Computed values

Formula  Space group  System  Method  Remark  Result  experiment
cubic YLaCd4  F-43m, No. 216  -  mBEEF  -  near-Fermi-level density of states (DOS, window half-width ≈ 0.2 eV) 0.666 states/eV per atom  -
rhombohedral SbAlF6  R-3, No. 148  -  HSE06 hybrid DFT  -  formation energy per atom -3.0 eV per atom  -
tetragonal Zn4CuIr  P4/mmm, No. 123  -  r²SCAN+rVV10  -  calculated E_gap 0.0 eV  -
trigonal Al4Ga4TeSe7  P3m1, No. 156  ε = +2% along [11-20], all other strain components zero  r²SCAN+D3(BJ)  without LO-TO splitting  ω_max(Γ) 454 1/cm  -
monoclinic RbCsO2Cl  Cm, No. 8  -  r2SCAN meta-GGA  -  volume per atom 29 Å³ per atom  -
orthorhombic RuIrW2  Cmmm, No. 65  -  BEEF-vdW  doubtful  mean carrier speed at the Fermi energy 5.474 10⁵ m/s  -
rhombohedral Al5N2P3  R3m, No. 160  keeping the Ga5N2P3 lattice  HSE06 hybrid DFT  -  calculated lowest direct band-gap energy E_dir 0.796 eV  -
orthorhombic NiSi2 (nickel disilicide)  Pnnm, No. 58  -  HSE06 hybrid DFT  without LO-TO splitting  ω_max(Γ) 439 1/cm  -
tetragonal Zn5S4Te  I-4m2, No. 119  -  DFT-LDA  -  directionally averaged hole effective mass (harmonic mean) 0.443 m0; polycrystalline shear modulus in the Voigt-Reuss-Hill approximation 33.91 GPa; Hill Young's modulus E_H 88.89 GPa; elastic stiffness c11 136.1 GPa; elastic stiffness c12 37.40 GPa  -
rhombohedral GeSc2Te4  R-3m, No. 166  +1.5% biaxial (0001) strain at constant perpendicular cell length  DFT-LDA  -  calculated lowest direct band-gap energy E_dir 1.007 eV  -
L10 CuAu  -  -  N12  -  volume per atom 15 Å³ per atom  volume = 14.39 Å³/atom (diffraction)
monoclinic SnZrO4  P21/c, No. 14  -  DFT-LDA  -  calculated lowest direct band-gap energy E_dir 2.524 eV  -
BaPd2P4  I4/mmm  -  r2SCAN meta-GGA  -  calculated E_gap 0.0 eV  -
orthorhombic NaKRbCsS2  Pmm2, No. 25  -  DFT (PBEsol)  -  max. Γ phonon freq. (computed cell) 210.1 1/cm; mixing energy relative to CsRbNa2S2 and CsRbK2S2 in the P4mm structure 25.53 meV per atom  -
tetragonal Cu2Nb3  I4/mmm, No. 139  keeping the V3Cu2 lattice  vdW-DF2  -  calculated E_gap 0.0 eV  -
trigonal Ti2ZrS3Se3  P3m1, No. 156  -  rVV10  without LO-TO splitting  ω_max(Γ) 325 1/cm  -
CaWO4  I41/a  +2.25% shear strain between [001] and [110]  r2SCAN meta-GGA  -  static dielectric constant κ 10  unstrained CaWO4 (I41/a): static permittivity = 10 (ceramic, microwave frequency)
rhombohedral Zn3Mg2S4Te  R3m, No. 160  -  mBEEF  -  directionally averaged hole effective mass (harmonic mean) 0.453 m0  -
La2RhGe  Amm2  -  HSE06 hybrid DFT  -  near-Fermi-level density of states (DOS, window half-width ≈ 0.2 eV) 0.673 states/eV per atom; mean carrier speed at the Fermi energy 3.468 10⁵ m/s; polycrystalline shear modulus in the Voigt-Reuss-Hill approximation 18.61 GPa; Hill Young's modulus E_H 51.33 GPa; Hill-averaged Poisson ratio 0.379; polycrystalline longitudinal sound velocity 3.586 km/s  -
TaNbGe  Fmmm  -  optB86b-vdW  -  volume per atom 17 Å³ per atom  -
tetragonal InBN2  P-4m2, No. 115  ε_biax = +1.5% in the (110) plane  BLYP  -  calculated lowest direct band-gap energy E_dir 0.835 eV  -
tetragonal TiZrBa2N4  P4mm, No. 99  ε_biax = +1.2% in the (001) plane  HSE06 hybrid DFT  -  length of lattice vector a 4.095 angstrom; c 8.176 angstrom; ρ_calc 5.691 g/cc; ⟨d_NN⟩ 2.182 angstrom; shortest Ba–X distance (X in the first shell) 2.783 angstrom; d_max from Ba to its first coordination shell 3.487 angstrom  -
HgCdSeTe  I212121  -  r2SCAN meta-GGA  -  bulk modulus B 45 GPa  -
monoclinic LuFCl2  C2/c, No. 15  at 4 gigapascals  PET-OMat-S (machine-learned potential)  -  volume per atom 19 Å³ per atom  -